tetragonal NbScGe (P4/nmm, #129); r²SCAN+D3(BJ); theoretical band gap 0.00 eV
orthorhombic VNbTa2S8 (Pmm2, #25); PBEsol+DMFT; theoretical band gap 0.00 eV
triclinic Al5Ge3 (P1, #1); MS-PBEl; theoretical band gap 0.00 eV
cubic SnZnNiCo (F-43m, #216); HSE06; theoretical band gap 0.00 eV
PbSi3O8 (P2/m); MS2; theoretical band gap 1.60 eV
tetragonal Ga2S2Te (I41md, #109); r²SCAN50; theoretical band gap 5.45 eV
Cs2H2STe (Pm); HSE06; theoretical band gap 3.61 eV
SrLa2S2F4 (I4/mmm); LDA; theoretical band gap 1.67 eV
orthorhombic Ga3P2Sb (Imm2, #44); LDA; theoretical band gap 0.65 eV; vs observed: Ga3P2Sb (alloy, F-43m): band gap 1.7 eV (film, spectroscopic ellipsometry)
trigonal Zr2O (P-3m1, #164); AM05; theoretical band gap 0.00 eV
tetragonal CuWNi2 (P4/mmm, #123); HSE06; theoretical band gap 0.00 eV
orthorhombic CdPb2S3 (Cmcm, #63); TASK; theoretical band gap 1.36 eV
TaRuNiCu (Pmmm), -1.6% biaxial strain in the (001) plane; LDA; theoretical band gap 0.00 eV
Mn3Pb (P63/mmc); HSE12s; theoretical band gap 0.00 eV
orthorhombic MgAuCsTe2 (Cmme, #67), +3% biaxial (010) strain at constant perpendicular cell length; rSCAN; theoretical band gap 2.48 eV
tetragonal Rh2MgBaN2 (P4/mmm, #123); HSE12s; theoretical band gap 0.00 eV